Crystal, Symmetry, System, Functional, Remark, Result, measured
ZnAlON, Pmc2₁, -, r²SCAN+rVV10, -, volumetric mass density 4.64 g/cm³; formation energy with respect to competing phases -3 meV/atom; cohesive energy 5.00 eV atom⁻¹, -
NbMoS₄, P6̄m2, -, optB86b-vdW, -, mean atomic volume 18.3 A^3/atom, -
CuAuS, Cmcm, -, "derived from AMSET without the carriers' screening of phonons (r²SCAN's bands fitted to HSE06's, with spin-orbit coupling), and from the phonons' Boltzmann equation (r²SCAN)", -, n-type zT_max at 600 K with κ_lat extrapolated from 300 K 0.496, -
NaAg₃Al₂, P6/mmm, (213̄0) facet, DFT (r2SCAN), -, surface energy 0.95 J m⁻², -
Mg₃Ag₄, I4/mmm, -, DFT (r2SCAN), -, phonon contribution to the resistivity at T = 300 K along the best-conducting axis 4.62 uOhm cm, -
MgAl₂GeN₄, I4̄2m, -, DFT (r2SCAN), -, volumetric mass density 3.89 g/cm³; formation energy with respect to competing phases 38 meV/atom; cohesive energy 5.14 eV atom⁻¹, -
LiCa₃Si₂N₅, C2/c, -, DFT (r2SCAN), -, shear modulus 69 GPa; elastic modulus 172 GPa, -
zinc-blende ZnTe, -, -, "AMSET without the carriers' screening of phonons (r²SCAN's bands fitted to HSE06's, with spin-orbit coupling)", -, "hole mobility at 900 K (AMSET) 27 cm²/Vs; peak thermoelectric power factor (PF) for holes calculated with AMSET at 900 K 20.4 μW/(cm K²); p-type Seebeck coefficient S (10¹⁹ cm⁻³, 900 K, AMSET) 414 μV/K; dimensionless figure of merit at 900 K, optimized over hole concentration, for an assumed phonon thermal conductivity 0.97; hole drift mobility along the second-best axis at T = 900 K from AMSET 27 cm²/Vs; polar optical phonon scattering rate of holes in the pure crystal at 900 K 118.6 per ps", -
Er₂O₂Te, C2/c, -, DFT (r2SCAN), -, bulk modulus 69 GPa, -
Pm₂AgHg, Fm3̄m, -, r²SCAN+rVV10, -, shear modulus 23 GPa; elastic modulus 61 GPa, -
MnP-type RuP, -, -, DFT (r2SCAN), -, shear modulus 101 GPa; elastic modulus 260 GPa, -
AlMoO₃, C2/c, -, r²SCAN+U, -, volumetric mass density 4.59 g/cm³; formation energy with respect to competing phases 82 meV/atom, -
BeGeN₂, I4̄2d, temperature: 300, Boltzmann equation in r²SCAN+U, -, "κ_l,avg at T = 300 K from r²SCAN+U 78.87 W/m-K; lattice thermal conductivity along the least conductive direction at 300 K (BTE, r2SCAN+U) 74.20 W/m-K; r2SCAN+U Boltzmann-transport phonon thermal conductivity anisotropy factor (highest/lowest direction) at T = 300 K 1.19; mean relative phonon linewidth at 300 K (BTE, r2SCAN+U) 0.20 %; wave-like tunneling fraction of the lattice thermal conductivity at 300 K from the Boltzmann transport equation with r2SCAN+U 0.00 %", -
HfGe, Pnma, (001) facet, DFT (r2SCAN), -, work function φ 4.07 eV, -
AlVO₃, R3̄, -, r²SCAN+U with independent particles and r²SCAN+U's gap, -, independent-particle electronic dielectric constant 4.69; α at λ = 589 nm 6.10 per μm; photovoltaic efficiency limit for an absorber thickness of 50 nm 8.2 %, -
La₅NiI₅, C2/m, -, hybrid DFT (HSE06), -, formation energy -1.18 eV atom⁻¹, -
LaNi₂B₂, I4/mmm, -, DFT (r2SCAN), -, shear modulus 48 GPa; elastic modulus 127 GPa, -
BaCuScS₃, Cmcm, -, hybrid DFT (HSE06), -, calculated smallest direct gap 1.99 eV, "band gap = 2.06 eV (powder, diffuse reflection spectroscopy)"
BaLa₂PdO₅, P4/mbm, (101) facet, DFT (r2SCAN), -, surface energy 1.14 J m⁻², -
TeO₂, P2₁2₁2₁, -, "r²SCAN with independent particles and HSE06's gap, where absorption reaches 1 per μm", "by direct transitions alone, 0.10 eV above the indirect gap", photon energy at which the absorption coefficient reaches 1 μm⁻¹ 4.17 eV, -
Sr₄Pt, Cmce, -, r²SCAN+rVV10, -, bulk modulus 17 GPa, -
LaCoSb₂, P4/nmm, -, "r²SCAN, for the best-conducting or the mean polarisation", above a zero of ε1 at 3.11 eV that is too damped to count, energy of the lowest-lying plasmon mode for the most conducting or the mean polarization 14.51 eV, -
Ag2BeSnTe4, I-4, -, hybrid DFT (HSE06), -, calculated smallest direct gap 1.23 eV; calculated SOC-corrected band gap 0.96 eV; volumetric mass density 5.85 g/cm³; formation energy with respect to competing phases -4 meV/atom, -
LaPdGa₆, P4/mmm, -, DFT (r2SCAN), -, "transport spin polarisation P_t (negative for minority spin) 0.00 %; minimum plasma energy ħω_p over all directions 3.45 eV; maximum directional plasma frequency ω_p,max 5.25 eV; ρ × λ 17.7 10⁻¹⁶ Ω m²; ρλ figure of merit along the optimum axis 14.6 10⁻¹⁶ Ω m²; (ρλ)_max (worst axis) 31.3 10⁻¹⁶ Ω m²", -
CsCl-type MgO, -, -, DFT (r2SCAN), -, formation energy -2.16 eV atom⁻¹, "MgO (periclase, Fm-3m): formation enthalpy = -601.7 kJ/mol, or -3.1181 eV/atom (298 K, coarse crystals)"
AgHg2AlTe4, I-42m, -, r²SCAN+rVV10, -, volumetric mass density 6.69 g/cm³; formation energy with respect to competing phases 2 meV/atom; cohesive energy 2.56 eV atom⁻¹, -
LiBO2, I-42d, -, hybrid DFT (HSE06), -, calculated smallest direct gap 9.29 eV, LiBO2 (P21/c): optical gap = 7.56 eV (vacuum-UV transmission cutoff)
CuV₂O₆, P1̄, -, r²SCAN+U, without LO-TO splitting, highest phonon wavenumber at q = 0 (without LO–TO splitting) 958 cm-1, -
Sn₅Se₆, C2/m, -, vdW-DF-cx, -, mean atomic volume 26.9 A^3/atom, -
BiCd₄O(BO₃)₃, Cm, -, DFT (r2SCAN), -, formation energy -1.87 eV atom⁻¹, -
Y₂GaN₃, C2/c, -, DFT (r2SCAN), -, mean atomic volume 13.6 A^3/atom, -
Sc₂CoIn, P4/mmm, -, DFT (r2SCAN), -, volumetric mass density 5.73 g/cm³; formation energy with respect to competing phases -9 meV/atom; cohesive energy 4.26 eV atom⁻¹; DOS at E_F 0.44 per eV per atom, -